Calculated properties

(001) PtNi₂ surface [Immm, #71], 11.6 Å film | PBE (remark: doubtful: it includes the strain energy of another functional's geometry) | surface formation energy 2.43 J/m²
TaRhTe₃S, 2D form | RPBE (remark: doubtful: it includes the strain energy of another functional's geometry) | formation enthalpy -0.54 eV per atom
Pb₃Hf₂TiO₉ [Cm, #8] | PBEsol (remark: doubtful) | me* 1.33 m_0
Ga₆P₅As [P3m1, #156], neutral As on the Ga site (site 2 of 6), 36-atom cell | PBEsol | calculated largest gap near EF 0.384 eV | calculated gap between the highest occupied and lowest unoccupied levels 0.384 eV
(0001) C40 NbSi₂ surface, 6.6 Å film | PBEsol | electron work function 4.15 eV; vs experiment: NbSi2 (P6222): work function = 4.2 eV
(111) AuCu3-type ScIn₃ surface, 10.3 Å film | PBEsol (remark: doubtful) | density of states N(E) averaged over approximately EF ± 0.2 eV 0.540 states/eV per atom
Zr₂V₃Zn [R3̄m, #166] | PET-OMat-S (machine-learned potential) | Voigt–Reuss–Hill shear modulus 29.37 GPa | E_Hill 81.23 GPa | maximum zone-centre phonon frequency ω_max of the modelled cell 262.0 cm^-1 | mixing energy relative to ZrV₂ and ZrZn₂ in the Fd3̄m structure 21.00 meV atom⁻¹ | Poisson's ratio (Hill) 0.383 | longitudinal wave speed cL in a polycrystal 4.822 km s⁻¹
ZrNb2CN2 [C2/m], Ti substituting for Zr, 1 in 5 | PBEsol | density of states N(E) averaged over approximately EF ± 0.4 eV 0.404 states/eV per atom
BaPtSb [P-6m2], neutral Sb interstitial, 24-atom cell, from the pure elements | optB88-vdW (remark: doubtful: it includes the strain energy of another functional's geometry) | formation energy E_f 2.04 eV
HfTiGe₂Si₂ [C2, #5] | PW91 | density of states N(E) averaged over approximately EF ± 0.2 eV 0.353 states/eV per atom
(112̄0) CoNiAs₂ surface [P3̄m1, #164], 5.4 Å film | r²SCAN | density of states N(E) averaged over approximately EF ± 0.2 eV 0.715 states/eV per atom
AlGa₂N₃ [Cmc2₁, #36], substitutional O impurity at the N site (next to 2 Al and 2 Ga), 16.7% O | vdW-DF (remark: doubtful: the moment doesn't fit the electron count, so bands are partly filled on this k-mesh) | total spin moment ms of the cell 0.508 Bohr magnetons | largest local spin magnetic moment μ_spin 0.106 Bohr magnetons
TiSiC₂ [R3m, #160], neutral Si on the Ti site, 28-atom cell | PBE | average outward displacement of the defect's nearest neighbors -0.105 angstrom | maximum host-atom displacement 0.134 angstrom
(110) B2 CoGa surface, 12.2 Å film | MS2 | electron work function 4.89 eV
corundum V2O3 [R-3c] | LDA | net magnetic moment μ 0.43 μB per atom
BiSb₃Te₆ [Pm, #6], 2D form, 2 layers | PET-MAD-S 1.6+D3(BJ) (machine-learned potential) | energy of cleavage 0.37 J/m²
GeSSe [P2/m, #10] | PBE+D3(BJ) (remark: doubtful) | density of states N(E) averaged over approximately EF ± 0.2 eV 0.122 states/eV per atom
InGa₃O₆ [Pc, #7] | LDA | calculated bandgap 1.47 eV; vs experiment: In0.5Ga1.5O3 (alloy, monoclinic beta-Ga2O3 type (dominant), C2/m): band gap = 4.55 eV (film)
LiGaAsI [R3m] | r²SCAN | me* 0.09 m_0
HfZrP2Cl2 [Pm], sheet, 1 layer | PBE (remark: doubtful: it includes the strain energy of another functional's geometry) | formation enthalpy -1.18 eV per atom
δ′-NbN [P63/mmc], (10-10) surface, 7.8 Å film | rev-vdW-DF2 | electron work function 3.88 eV; vs experiment: NbN (phase not stated): work function = 3.92 eV
(112̄0) Pb₃Cd₂SeTe₄ surface [R3̄m, #166], 6.6 Å film | PBE | ionization energy 4.44 eV
Ga₃Te₂Se [Cm, #8] | MACE-MPA-0+D3(BJ) (machine-learned potential) | formation enthalpy -0.40 eV per atom
(110) alpha-KBH₄ surface [F4̄3m, #216], 7.1 Å film | r²SCAN | ionization energy 6.64 eV